Calculated properties

1. zincblende hafnium carbide (space group F-43m): GW (G₀W₀@PBEsol) computed VBM–CBM gap 0.65 eV
2. AlB<sub>2</sub>N<sub>3</sub> (space group Cm), uniaxially strained by +2% along [001], zero transverse strain: HSE06@PBE computed VBM–CBM gap 4.06 eV
3. alpha-NaFeO2-type potassium bismuth sulfide: GW (G₀W₀@PBE) computed VBM–CBM gap 2.13 eV; vs measured: band gap 1.55 eV (powder, diffuse reflectance)
4. GaAl3N4 (space group P-43m): HSE06 computed VBM–CBM gap 4.64 eV; vs measured: Al0.75Ga0.25N (alloy, wurtzite, P63mc): band gap 5.25 eV (film, 300 K, deep-UV photoluminescence)
5. 8H-zinc sulfide, uniaxially strained by +4.5% along [0001]: HSE06@PBE computed VBM–CBM gap 2.87 eV; vs measured: unstrained ZnS (8H, P63mc): band gap 3.83 eV
6. Co<sub>2</sub>RuNi (space group P-6m2): LAK (remark: not the ground state) computed VBM–CBM gap 0.00 eV
7. Ga2Al3P2As3 (space group Cm), +3.6% biaxial strain in the (001) plane: LDA computed VBM–CBM gap 0.89 eV
8. PbZnTe2 (space group R-3m): RPBE computed VBM–CBM gap 0.00 eV
9. In<sub>3</sub>B<sub>3</sub>P<sub>5</sub>As (space group P3m1), uniaxially strained by +1% along [0001]: PBE computed VBM–CBM gap 0.00 eV
10. La<sub>5</sub>ScO<sub>9</sub> (space group Cm): PBE computed VBM–CBM gap 3.78 eV
11. KCo<sub>2</sub>SbAs (space group I4mm): PBEsol computed VBM–CBM gap 0.00 eV
12. MgTe<sub>3</sub> (space group P-42<sub>1</sub>m): WC computed VBM–CBM gap 0.45 eV
13. ZrHf<sub>3</sub>O<sub>8</sub> (space group P2/m), lattice parameters set to ZrTi<sub>3</sub>O<sub>8</sub> values: vdW-DF-cx computed VBM–CBM gap 4.04 eV
14. phosphorus trichloride (PCl<sub>3</sub>) (space group R-3), P = 1 GPa: GW (G₀W₀@PBE) computed VBM–CBM gap 5.84 eV
15. α-germanium telluride (space group R3m), (0001) in-plane biaxial strain of -0.75%: HSE06@PBE computed VBM–CBM gap 0.56 eV; vs measured: unstrained GeTe (R3m): optical gap 0.5 eV
16. AlGaAs<sub>2</sub> (space group Ima2): PBE0@PBE computed VBM–CBM gap 2.07 eV
17. TaInB<sub>4</sub> (space group Pmmm): r2SCAN+SOC computed VBM–CBM gap 0.00 eV
18. Hg<sub>2</sub>Zn<sub>5</sub>S<sub>6</sub>Te (space group R3m): HSE06 computed VBM–CBM gap 0.35 eV
19. Ga<sub>2</sub>Al<sub>2</sub>P<sub>3</sub>As (space group Amm2), [001]–[010] shear strain: +3.6%: GW (G₀W₀@PBE) computed VBM–CBM gap 1.85 eV
20. LaRu<sub>2</sub>BiO<sub>6</sub> (space group R32): PBEsol computed VBM–CBM gap 0.00 eV
21. 2H-gallium phosphide, (10-10) in-plane biaxial strain of +1.6%: GLLB-SC computed VBM–CBM gap 2.09 eV; vs measured: GaP (P63mc): band gap 2.19 eV (nanostructure, film, 10 K, photoluminescence excitation)
22. BiSb3Te6, sheet, +1% biaxial strain in its plane: HSEsol computed VBM–CBM gap 0.94 eV
23. KSnI<sub>2</sub>Br (space group Amm2), P = 1.5 GPa: HSEsol computed VBM–CBM gap 0.42 eV
24. HfMoN<sub>2</sub> (space group P-6), uniaxially strained by +3% along [0001]: PBE computed VBM–CBM gap 0.00 eV